Computed values

compound & space group & system & experimental value & method & volume [Å³ per atom] \\
\hline
V$_2$Mn & I4/mmm, No. 139 & -0.5% biaxial strain in the (110) plane & - & DFT (LDA) & 11.6 \\
In$_3$SbTe$_2$ & Immm, No. 71 & at 0.5 GPa & - & vdW-DF2 & 34.0 \\
CdZnGe$_2$Bi$_4$ & I$\bar{4}$, No. 82 & -4.5% biaxial strain in the (001) plane & - & DFT (PBEsol) & 31.5 \\
Ga2InAsSb2 & Imm2 & +4.5% uniaxial strain along [001] & - & DFT (r2SCAN) & 29.3 \\
Sn$_3$S$_5$Se & Cm, No. 8 & - & - & PET-MAD-S 1.6+D3(BJ) (machine-learned potential) & 23.4 \\
Ta3Sn & Pm-3n & - & volume = 18.36 Å³/atom (diffraction) & vdW-DF3-opt1 & 18.3 \\
LaPdIn2Si & Imm2 & - & - & r²SCAN+SOC & 22.2 \\
AgCuHgGeTe$_4$ & I$\bar{4}$, No. 82 & - & - & DFT (PBEsol) & 29.5 \\
Al$_3$N$_2$P & I$\bar{4}$m2, No. 119 & - & - & hybrid DFT (HSE06) & 13.1 \\
MgBiS$_2$I & C2/m, No. 12 & - & - & r²SCANh & 26.0 \\
Sc4Co & I4/m & +0.5% biaxial strain in the (100) plane & - & DFT (PBEsol) & 20.1 \\
cubic perovskite BaNbO3 & Pm-3m & at 10 GPa & BaNbO3 (Pm-3m) at ambient pressure: volume = 13.18 Å³/atom (diffraction) & PET-OMAD-S (machine-learned potential) & 12.9 \\
ZrSiGe$_2$O$_8$ & Immm, No. 71 & at 5 GPa & - & DFT (r2SCAN) & 9.7 \\
Ge$_3$Pb$_2$C$_3$ & Fmm2, No. 42 & - & - & MS2 & 17.6 \\
CsH$_2$I & Pmmn, No. 59 & +0.8% biaxial strain in the (001) plane & - & DFT (PBEsol) & 30.0 \\
TiCrNiAl & F$\bar{4}$3m, No. 216 & +1.2% uniaxial strain along [001] & - & hybrid DFT (HSE06) & 14.1 \\
AlPSiS & P3m1, No. 156 & - & - & MACE-MPA-0+D3(BJ) (machine-learned potential) & 20.7 \\
TiZr & I4/mmm, No. 139 & - & - & hybrid DFT (HSE06) & 20.1 \\
Hf$_3$ZrSe$_8$ & P$\bar{3}$m1, No. 164 & at 2 GPa & - & rVV10 & 24.6 \\
Cd4S2SeTe & P-4m2 & - & - & DFT (LDA) & 27.0 \\
Hf2S & P63/mmc & - & - & rSCAN & 19.3 \\
InSnSb & P63mc & -1.2% uniaxial strain along [0001] & - & PET-OMAD-S (machine-learned potential) & 28.9 \\
CsMgAgO$_2$ & Cmme, No. 67 & - & - & r²SCAN+D3(BJ) & 18.9 \\
AsSeCl & C2/m, No. 12 & at 1 GPa & - & rVV10 & 24.5 \\
HfZr$_2$RuN$_4$ & P$\bar{6}$m2, No. 187 & - & - & r²SCAN+SOC & 11.5 \\
Cr$_2$MoVN$_4$ & P3m1, No. 156 & - & - & r²SCAN+rVV10 & 8.6 \\
La$_4$Pd$_2$Zn$_2$BC & I4/mmm, No. 139 & -1.2% uniaxial strain along [100] & - & DFT (r2SCAN) & 23.3 \\
Sn$_2$Ta$_3$SbO$_{12}$ & P1, No. 1 & - & - & hybrid DFT (HSE06) & 13.0 \\
AlGa$_2$NAs$_2$ & Imm2, No. 44 & +1.5% uniaxial strain along [100] & - & DFT (PBEsol) & 18.1 \\
Li4OBr2 & I4/mmm & - & - & DFT (r2SCAN) & 14.9 \\
CdHg$_4$Zn$_3$S$_8$ & P3m1, No. 156 & - & - & DFT (PBEsol) & 22.9 \\
CsKPdCl4 & Pmmm & - & - & DFT (LDA) & 29.3 \\